LiMgFeO3 in Imm2, no. 44, -1.5% strain applied along the [001] axis by DFT-HSE06 → largest local spin magnetic moment μ_spin 4.162 μ_B
C20H20S2 in P-1, no. 2, external pressure of 2 GPa by HSE06+D3(BJ) → computed minimum vertical band gap 3.293 eV
SrAuZn2Ga in I4mm, no. 107 by DFT-HSE06 → mean atomic volume 21.3 Å^3/atom
LaYScAlO6 in R3, no. 146 by DFT-PBEsol → mean atomic volume 12.3 Å^3/atom
CrGaB2O6 in R-3, no. 148, +2.25% strain along [0001], no Poisson relaxation by DFT-PBEsol → avg. NN distance rNN 1.509 Å, smallest first-neighbour distance of chromium 2.003 Å, distance from Cr to its farthest first-shell neighbor 2.003 Å
SrRuFeO6 in P312, no. 149 by B3LYP → magnetic moment per atom 0.67 μB per atom
CBr4N2S3 in Pna21, no. 33, external pressure of 1 GPa by HISS → average electron effective mass 4.28 m₀
TaAsS in P4/nmm, no. 129 by MACE-MPA-0 (machine-learned potential) → lowest zone-center optical phonon frequency (negative if imaginary) 57.11 cm⁻¹
LuAgCuAl in F-43m by DFT (LDA) → DOS within ~0.2 eV of EF 0.356 states/eV per atom, average Fermi velocity 6.761 10⁵ m/s
Pb3MgSe4 in R-3m, no. 166, -0.75% strain applied along the [1-100] axis by DFT-PBEsol → E_strain 0.281 meV atom⁻¹, longitudinal stress in uniaxial tension (+) or compression (−) -0.435 GPa
Fe3Pt8 in C2/m, no. 12 by EAM (force field) → bulk modulus K 272 GPa
TiZnCd2 in P4/mmm, no. 123, fixed TiZnIn2 cell by HSE03 → computed Eg 0.00 eV
ordered PbZnS0.5Se1.5 in R3m, no. 160 by DFT-PBEsol → hole conductivity effective mass (directional harmonic mean) 0.527 m₀
Cs2PdHg2Cl8 in C2/m, no. 12 by DFT-HSE06 → computed Eg 3.41 eV
LiAgGa2Sn2Se8 in Imm2 by PET-OMAD-S (machine-learned potential) → formation energy -0.46 eV/atom
WP in I41/amd by DFT-PBEsol → formation energy -0.12 eV/atom
L12 PtNi3, +2% equibiaxial strain in (111), other strain components zero by PBEsol+DMFT → computed Eg 0.00 eV
C18H16N2O4 in P-1, no. 2 by r2SCAN+D3(BJ) → mean atomic volume 9.2 Å^3/atom [experimental value: volume = 9.92 Å³/atom (293 K, diffraction)]
Al3Ni4 in I4/mmm, no. 139 by DFT-PBEsol → computed Eg 0.00 eV
MgZr2Pt4Zn in R-3m, R-3m order with 100% unlike pairs by r2SCAN-L → DOS within ~0.4 eV of EF 0.534 states/eV per atom
Al3B3N3SbP2 in P31m, no. 157, biaxially strained by +1.5% in the (0001) plane by PBEsol+D3(BJ) → mean atomic volume 12.3 Å^3/atom
CaBi3Fe3TiO12 in R3 by MACE-MPA-0 (machine-learned potential) → GH 49.76 GPa, isotropic Young's modulus in the Voigt–Reuss–Hill (VRH) scheme 128.8 GPa, elastic tensor component C11 226.5 GPa, elastic tensor component C12 113.5 GPa, elastic tensor component C13 46.00 GPa, elastic tensor component C33 136.1 GPa
Ge4SiC in P3m1, no. 156, external pressure of 10 GPa by DFT-PBEsol → mean atomic volume 16.6 Å^3/atom
NbMnAl in P63/mmc, spins ferromagnetic by DFT-HSE06 → computed Eg 0.00 eV